DFT results

Sn2Se3 in C2/m, (001) surface by r2SCAN+rVV10 -> γ$_{surf}$ 0.2 J m⁻²
KZnSiO$_{2}$(BO$_{3}$) in P2$_{1}$2$_{1}$2$_{1}$ by r2SCAN -> V/N 14 Å^3/atom
BeNiP2O7 in C2 by r2SCAN+U -> crystallographic density D$_{x}$ 3.76 g/cm3, E$_{hull}$ (compound itself excluded from the hull) 153 meV per atom
BaPd$_{5}$ in Pnma by r2SCAN -> crystallographic density D$_{x}$ 9.00 g/cm3, E$_{hull}$ (compound itself excluded from the hull) 82 meV per atom, cohesive energy per atom 4.04 eV/atom, density of states at the Fermi level 0.86 per eV per atom [expt.: BaPd5 (CaCu5 type, P6/mmm): density = 9.66 g/cm³ (X-ray density, X-ray powder diffraction)]
niobium germanium carbide MAX phase(20$\bar{2}$1) surface by r2SCAN -> γ$_{surf}$ 2.1 J m⁻²
Li$_{2}$BaMgTe$_{3}$ in C2/m by HSE06 -> theoretical minimum vertical gap between the valence and conduction bands 3.14 eV, theoretical E$_{g}$ (with SOC) 2.73 eV
PbMgTeO$_{6}$ in P321 by r2SCAN -> E$_{form}$ -1.5 eV/atom
BeB$_{12}$H$_{12}$ in P4$_{2}$/m by r2SCAN -> bulk modulus 27 GPa
CoTi$_{7}$N$_{8}$ in Fm$\bar{3}$m by r2SCAN -> V/N 9 Å^3/atom
KCu$_{3}$Co$_{4}$Mn$_{2}$O$_{12}$ in P321 by r2SCAN+U -> elongation of the Wulff shape 1
scandium digermanide(021) surface in Cmcm by r2SCAN -> γ$_{surf}$ 1.1 J m⁻²
Pt$_{2}$SnSb in Pmmn by r2SCAN -> G 42 GPa, elastic modulus 114 GPa
AlBPN(11$\bar{2}$0) surface in R3m by r2SCAN+rVV10 -> E$_{vac}$ − E$_{VBM}$ 5.2 eV
AgCd2GaS4 in Pmn21 by HSE06 -> theoretical minimum vertical gap between the valence and conduction bands 2.23 eV, theoretical E$_{g}$ (with SOC) 2.22 eV [expt.: band gap = 2.28 eV (single crystal, 297 K, optical absorption edge), optical gap = 2.15 eV (orthorhombic, 300 K)]
YHf$_{5}$Zr$_{10}$O$_{29}$F in P1 by r2SCAN -> V/N 12 Å^3/atom
TiNi$_{2}$Si$_{2}$ in I4/mmm by r2SCAN -> G 71 GPa, elastic modulus 188 GPa
Sr$_{3}$B$_{2}$N$_{4}$ in Fd$\bar{3}$m by r2SCAN -> G 34 GPa, elastic modulus 88 GPa
Cr2ZrTe4 in Cm by r2SCAN+rVV10 -> E$_{form}$ -0.6 eV/atom
CaLuAlO4 in Pnma by r2SCAN+U, at the ground state's structure -> estimated energy separation from the Ce³⁺ 5d state to the conduction band minimum 0.99 eV
Ba$_{4}$V$_{2}$O$_{8}$Te(100) surface in Cc by r2SCAN (remark: may be polar) -> γ$_{surf}$ 0.5 J m⁻²
barium ruthenium trioxide in P321 by r2SCAN -> maximum on-site magnetic moment 0.68 μ_B, spontaneous magnetization 0.00 T, energy advantage of parallel spin alignment over the best alternative arrangement -26 meV per magnetic atom [expt.: BaRuO3 (3C cubic perovskite, Pm-3m): saturation moment per atom = 0.16 μB]
AlSi$_{2}$C$_{2}$N in Pmn2$_{1}$ by r2SCAN -> E$_{hull}$ (compound itself excluded from the hull) 43 meV per atom
TlTeO$_{4}$ in R$\bar{3}$m by r2SCAN+rVV10 -> V/N 15 Å^3/atom
VCr2 in I4/mmm, (100) surface by r2SCAN -> vacuum work function 3.6 eV